wurtzite zinc telluride (P63mc) was studied in GGA-PBE (remark: without LO-TO splitting), where its highest optical phonon frequency at Γ equals 171 cm⁻¹. Experiment gives ZnTe (F-43m) a highest zone-centre phonon of 176.8 cm⁻¹ (inelastic neutron scattering at room temperature).

Li2BaTa2O7 (I4/mmm) was studied in GGA-PBEsol, where its elastic-constant Debye temperature TD equals 484.2 K.

Within GGA-PBEsol, Mn3RhN (Pm-3m) (+2.4% biaxial strain in the (001) plane) (remark: doubtful) is found to have a near-Fermi-level density of states (DOS, window half-width ≈ 0.2 eV) of 1.363 states/eV per atom, a strain energy per atom of 23.44 meV atom⁻¹ and an average in-plane stress (tensile positive) of 14.82 GPa.

WC-type niobium nitride was studied in GGA-PBE, where its formation energy equals -1.17 eV atom⁻¹. Experimentally, NbN (hexagonal) has a formation enthalpy of -56.8 kcal/mol.

Al3Ga3WO12 (R3) was studied in GGA-PBE (remark: doubtful: it includes the strain energy of another functional's geometry), where its formation energy equals -2.24 eV atom⁻¹.

BaIn4Si3 (P4/mmm) was studied in GGA-PBE, where its formation energy equals 0.02 eV atom⁻¹.

Within vdW-DF, Sr2CuO4 (I4/mmm) (+3% [001] uniaxial strain, lateral dimensions fixed) (remark: doubtful) is found to have a near-Fermi-level density of states (DOS, window half-width ≈ 0.2 eV) of 0.642 states/eV per atom.

Within GGA-PBEsol, SnSi2Ge3 (I-4m2) (biaxially strained by +1% in the (001) plane) is found to have a lowest zone-centre optic mode frequency (negative when imaginary) of 59.81 cm⁻¹.

AgBiPCl (Pmn21) was studied in PET-MAD-S 1.6 (machine-learned potential) (remark: doubtful: it relaxed to a cell whose proportions differ from the given one's by over 8%), where its arithmetic mean of the Voigt and Reuss shear moduli equals 10.72 GPa, its polycrystalline Young's modulus (Hill) equals 28.40 GPa, its polycrystalline Poisson's ratio ν (Hill average) equals 0.324, its vL (polycrystal) equals 2.534 km s⁻¹, its speed of sound (shear waves, polycrystal) equals 1.293 km s⁻¹ and its elastic-constant Debye temperature TD equals 147.9 K.

Within HSEsol, rutile titanium dioxide (P42/mnm) (+1.5% (001) biaxial strain, out-of-plane dimension fixed) is found to have a computed lowest direct bandgap of 3.340 eV. Experiment gives unstrained TiO2 (rutile, P42/mnm) a smallest direct gap of 3.2 eV.

VSi (F-43m) was studied in r²SCAN (remark: doubtful: it includes the strain energy of another functional's geometry), where its relative energy vs. the Cmmm polymorph equals 1286 meV atom⁻¹.

Within GGA-PBEsol, SnIn2GeO6 (R3) is found to have an average electron effective mass of 0.55 mₑ.

Within HSE06@PBE, In2GaAlN4 (P3m1) is found to have a computed lowest direct bandgap of 1.384 eV.

Within r²SCAN, Ba2CoMoO6 (Fm-3m) (+2% biaxial strain in the (001) plane) (remark: doubtful: the cells may differ in a second way, such as a distortion that only some of them made, so their differences needn't come from the stated change) is found to have a near-Fermi-level density of states (DOS, window half-width ≈ 0.2 eV) of 0.296 states/eV per atom, a strain energy per atom of -5.357 meV atom⁻¹ and an average in-plane stress (tensile positive) of 2.076 GPa.

Ag5AuSn2 (Amm2) was studied in PET-OMat-S (machine-learned potential), where its V/N equals 19.5 Å³ per atom.

Within SevenNet-0 (machine-learned potential), SnGe (F-43m) is found to have an arithmetic mean of the Voigt and Reuss shear moduli of 11.67 GPa, a polycrystalline Young's modulus (Hill) of 31.98 GPa, an energy relative to wurtzite of -0.13 meV atom⁻¹, a polycrystalline Poisson's ratio ν (Hill average) of 0.371, a Vickers hardness (empirical model) of 1.761 GPa and a vL (polycrystal) of 3.273 km s⁻¹.

Within PET-OMat-S (machine-learned potential), TaHfSi (P3212) is found to have a formation energy of -0.30 eV atom⁻¹.

Ge3Si11 (Imm2) (uniaxial strain ∥ [100]: +3%) was studied in Tersoff (force field), where its V/N equals 20.9 Å³ per atom.

Cd3SeTe2 (P3m1) (P3m1-type order, 17% pairs of dissimilar atoms) was studied in r²SCAN (remark: doubtful: it includes the strain energy of another functional's geometry), where its formation energy equals -0.60 eV atom⁻¹.

Within DFT-LDA, Sr2IrO4 (I4/mmm) is found to have a V/N of 13.3 Å³ per atom. Experiment gives Sr2IrO4 (I41/acd) a volume of 13.89 Å³/atom (diffraction).

Mg5MnSe2Te4 (Cm) was studied in MACE-MPA-0 (machine-learned potential), where its bulk modulus equals 38 GPa.

Ca2MnNiO6 (P4/mmm) was studied in SevenNet-l3i5 (machine-learned potential), where its V/N equals 11.0 Å³ per atom.

Within PET-OMAD-S (machine-learned potential), ScTaB4 (Pmmm) is found to have a lowest zone-centre optic mode frequency (negative when imaginary) of 233.0 cm⁻¹.

A two-dimensional (2D) nanosheet of BiSb3Se2Te4 (uniaxial strain of +0.5% parallel to the shortest primitive vector) was studied in GGA-PBEsol, where its unit-cell parameter a equals 4.205 Å, its b equals 7.249 Å, its mean NN distance equals 2.971 Å, its geometric thickness (center to center of the outermost atoms) equals 7.077 Å, its smallest first-neighbour distance of tellurium equals 2.937 Å and its longest Te–X distance (X = first-shell neighbor) equals 3.040 Å.

Hf3ZrO8 (P-42m) (biaxially strained by -0.5% in the (001) plane) was studied in GGA-PBEsol (remark: doubtful), where its harmonic average of the effective mass of holes over crystal directions equals 1.208 mₑ.

Within GGA-PBEsol, ScInN2 (C2/m) is found to have a lowest zone-centre optic mode frequency (negative when imaginary) of 124.3 cm⁻¹ and a relative permittivity εr (electronic contribution, averaged over directions) of 9.572.

CaRuO2Se (P4/mmm) was studied in PW91 (remark: doubtful), where its spin polarization near the Fermi level equals 11.82 % and its maximum local spin moment equals 0.227 Bohr magnetons.

Ti3Ir3GeSi2 (P-62m) (at the lattice parameters of Ti3Co3GeSi2) was studied in AM05, where its near-Fermi-level density of states (DOS, window half-width ≈ 0.2 eV) equals 0.550 states/eV per atom.

Within rev-vdW-DF2, AlB2P3 (Cmcm) is found to have a computed E_gap of 0.55 eV.

Ni3Cu (I4/mmm) was studied in GGA-PBE, where its unit-cell parameter a equals 3.548 Å, its c equals 7.069 Å, its volumetric mass density equals 8.942 g/cm^3, its mean NN distance equals 2.504 Å, its smallest first-neighbour distance of nickel equals 2.504 Å and its longest Ni–X distance (X = first-shell neighbor) equals 2.509 Å.

Within GGA-PBE, Ni20Zn2GaB6 (Fm-3m) is found to have a formation energy of -0.29 eV atom⁻¹.

Yb2RbTlS2Se2 (R3m) (-3.6% (0001) biaxial strain, out-of-plane dimension fixed) was studied in GGA-PBEsol (remark: doubtful), where its near-Fermi-level density of states (DOS, window half-width ≈ 0.2 eV) equals 1.492 states/eV per atom.